formula, symmetry, system, theory, remark, result, measured
NbO, Pm-3m, "S substituting for O, 1 in 12", OFR2, -, N(E) within ~0.4 eV of E_F 0.415 states/eV per atom, -
monoclinic Ba3Si2As4, C2/c, "(001) slab, 9.7 Å film", HSE06, -, mean nearest-neighbour (NN) spacing 2.647 Å; z_max − z_min of the slab's atomic positions 6.793 Å; minimum nearest-neighbour distance 2.278 Å, -
BaInTeO6, P312, "neutral O vacancy, 27-atom cell, from the pure elements", r2SCAN, -, formation energy E_f -0.99 eV, -
tetragonal ordered Zr0.75Ti0.25N, I4/mmm, "P(N) (next to 1 Ti and 5 Zr), 1 in 16", HSE06, -, ΔE_sub 3.54 eV, -
monoclinic Hf3SnS8, P2/m, "substitutional vanadium on the hafnium site (site 1 of 2), 1 in 6", r²SCAN+D3(BJ), -, total spin magnetic moment of the cell 1 Bohr magnetons; largest local magnetic moment (spin contribution) 1.044 Bohr magnetons, -
rhombohedral AuAlS2, R-3m, "(11-20) slab, 12.3 Å film", HSEsol, -, computed minimum direct band gap 2.729 eV, -
monoclinic Cu2GeO3, Cc, -, PBEsol, -, volume 12.2 Å3/atom, -
monoclinic Ca2Fe2Ge2N, C2/m, "C(N), 1 in 4", PBEsol+DMFT, -, max. long-lived d moment (PM state) 0.253 Bohr magnetons; largest instantaneous d-shell magnetic moment 1.814 Bohr magnetons, -
Pt3AgCu8, Pmmm, "Pd substituting for Pt (next to 12 Cu), 1 in 12", PET-OMat-S (machine-learned potential), -, ΔE_sub 0.13 eV, -
Rb2PtTe2, Immm, -, BEEF-vdW, doubtful: it includes the strain energy of another functional's geometry, E_f -0.82 eV/atom, -
B19 VPt, Pmma, "(001) surface, 19.0 Å film", BEEF-vdW, -, computed band gap 0.00 eV, -
monoclinic CrMnSe4, P2/m, -, HSE06, -, N(E) within ~0.2 eV of E_F 0.245 states/eV per atom; spin polarization near E_F 39.35 %; largest local magnetic moment (spin contribution) 3.687 Bohr magnetons, -
orthorhombic Ru5NiIr5Co, Imm2, -, r2SCAN, -, E_f 0.03 eV/atom, -
monoclinic Ba2Au6AgZn, C2/m, "(010) slab, 13.8 Å film", LDA, -, E_vac − E_F 4.19 eV, -
rhombohedral Sb, R-3m, "Pd substituting for Sb, 1 in 32", BEEF-vdW, doubtful: it includes the strain energy of another functional's geometry, ΔE_sub 0.34 eV, -
rhombohedral MgBe2Zn2S5, R3m, "(11-20) slab, 3.7 Å film", N12-SX, -, valence band maximum below the vacuum level 7.05 eV, -
tetragonal MoNi2Zn, P4/mmm, -, BEEF-vdW, doubtful: it includes the strain energy of another functional's geometry, E_f -0.12 eV/atom, -
trigonal RbHgBiBr6, P312, "neutral F(i), 27-atom cell", PBEsol, -, total spin magnetic moment of the cell 1 Bohr magnetons; largest local magnetic moment (spin contribution) 0.280 Bohr magnetons, -
monoclinic AgBi2S3Cl, P2_1/m, "(010) slab, 4.0 Å film", HSE06@PBE, -, conduction band minimum below the vacuum level 3.59 eV, -
monoclinic SrPt3P, Pm, "neutral Sr(Pt) (12-fold site), 30-atom cell, from the pure elements", r2SCAN, -, formation energy E_f 0.62 eV, -
tetragonal SrAg2GaGe, I4mm, -, MACE-MPA-0 (machine-learned potential), -, VRH shear modulus G 23.31 GPa; polycrystalline Young's modulus (Hill) 61.21 GPa; elastic stiffness c11 92.91 GPa; elastic stiffness c12 25.23 GPa; elastic stiffness c13 45.91 GPa; elastic stiffness c33 70.90 GPa, -
monoclinic Pt6Cu5Al, C2/m, "Mn(Cu) (site 3 of 3), 1 in 15", optB88-vdW, -, N(E) within ~0.4 eV of E_F 0.543 states/eV per atom; spin polarization near E_F 4.83 %; total spin magnetic moment of the cell 4.224 Bohr magnetons; largest local magnetic moment (spin contribution) 3.482 Bohr magnetons, -
antifluorite K2ReBr6, Fm-3m, -, LDA, not the ground state, E_f -1.24 eV/atom, formation enthalpy = -1036 kJ/mol (solution thermochemistry)
LiO3, Imm2, "(100) surface, 4.1 Å film", LDA, -, E_vac − E_F 5.51 eV, -
orthorhombic WTe2 (tungsten(IV) telluride), Pnma, -, rev-vdW-DF2, -, N(E) within ~0.4 eV of E_F 0.266 states/eV per atom, -
Co2Ni3Al2, C2/m, "(100) surface, 11.2 Å film", HSE06, doubtful: it includes the strain energy of another functional's geometry, γ_surf 2.01 J/m^2, -
monoclinic AuSnSbTe3, P2_1/m, "Br(Te) (next to 3 Au, 1 Sb and 2 Sn), 1 in 12", HSE06, -, ΔE_sub -0.10 eV, -
orthorhombic Fe2BiSbO8, Immm, -, r²SCAN+rVV10, not the ground state, N(E) within ~0.4 eV of E_F 0.082 states/eV per atom; spin polarization near E_F 80.53 %; largest local magnetic moment (spin contribution) 4.088 Bohr magnetons, -
orthorhombic Pd6Au5In, Immm, -, r2SCAN, -, lattice constant a 4.260 Å; lattice parameter b 7.249 Å; cell length c 12.72 Å; calculated density 14.70 g/cc; mean nearest-neighbour (NN) spacing 2.774 Å; minimum nearest-neighbour distance 2.759 Å, -
monoclinic Ni4Cu, C2/m, -, PBEsol+SOC, -, net magnetic moment μ 0.41 μB per atom, -
rhombohedral KBr3 (potassium tribromide), R-3m, "Te(Br) (2-fold site), 1 in 24", r²SCAN+rVV10, -, ΔE_sub 1.10 eV, -
trigonal HfPt3Se5Te3, P3m1, "neutral V(Se) (site 2 of 5), 36-atom cell, from the pure elements", HSE06+D3(BJ), doubtful: it includes the strain energy of another functional's geometry, formation energy E_f 2.52 eV, -